First-principles data

According to GGA-PBEsol, PtPd$_4$CoSi$_3$ [Pm, #6] (+2.25% shear, axes [001] and [010]) has a net spin moment of 0.1 μB per atom.
At the RPBE level, Cu$_3$InAlO$_6$ [R3m, #160] shows a net spin moment of 0.2 μB per atom.
At the PW91 level, LaBiFe$_2$O$_6$ [R3, #146] shows a net spin moment of 0.6 μB per atom.
When FeSi (phase not stated) is measured, the saturation moment per atom is 0.1 μB (5 K, disordered alloy, per Fe atom, magnetisation measurements). At the LAK level, FeSi [P63/mmc] shows a net spin moment of 1.1 μB per atom.
At the r2SCAN meta-GGA level, ZrRuN$_2$ [P4/mmm, #123] shows a net spin moment of 0.1 μB per atom.
At the r2SCAN meta-GGA level, SrMnGe$_2$O$_7$ [Cmcm, #63] shows a net spin moment of 0.0 μB per atom.
At the DFT-LDA level, Fe$_3$Ni$_3$O$_8$ [Imm2, #44] (+0.8% [001] uniaxial strain) (remark: doubtful) shows a net spin moment of 0.4 μB per atom.
According to GGA-PBE, rhodochrosite (MnCO₃) [R-3c, No. 167] (-2% biaxial strain in the (0001) plane) has a net spin moment of 0.0 μB per atom.
At the GGA-PBE level, NiMn [P4/mmm, #123] (-1.5% [001] uniaxial strain) shows a net spin moment of 0.0 μB per atom.
At the GGA-PBEsol level, Sr$_2$MnVO$_6$ [Pmm2, #25] (at the lattice parameters of Ba$_2$MnVO$_6$) shows a net spin moment of 0.4 μB per atom.
According to SCAN, a 2D sheet of CdNi$_2$Cl$_6$ has a net spin moment of 0.4 μB per atom.
Experimentally, Fe4N (Pm-3m) has a saturation moment per atom of 1.8 μB (γ', 0 K). According to GGA-PBE, Fe4N [Pm-3m] has a net spin moment of 2.0 μB per atom.
At the GGA-PBEsol level, KYCoO3 [Imm2] shows a net spin moment of 0.2 μB per atom.
Experiment gives Co0.75Mn0.25 (alloy, Fm-3m) a saturation moment per atom of 0.5 μB (magnetisation). According to GGA-PBEsol, MnCo3 [Pm-3m] has a net spin moment of 0.3 μB per atom.
According to GGA-PBE, Fe$_3$CuSbP [Pmc2$_1$, #26] has a net spin moment of 0.6 μB per atom.
At the optB88-vdW level, CdMnSSe [Cm, #8] (-1.5% (001) biaxial strain) shows a net spin moment of 1.2 μB per atom.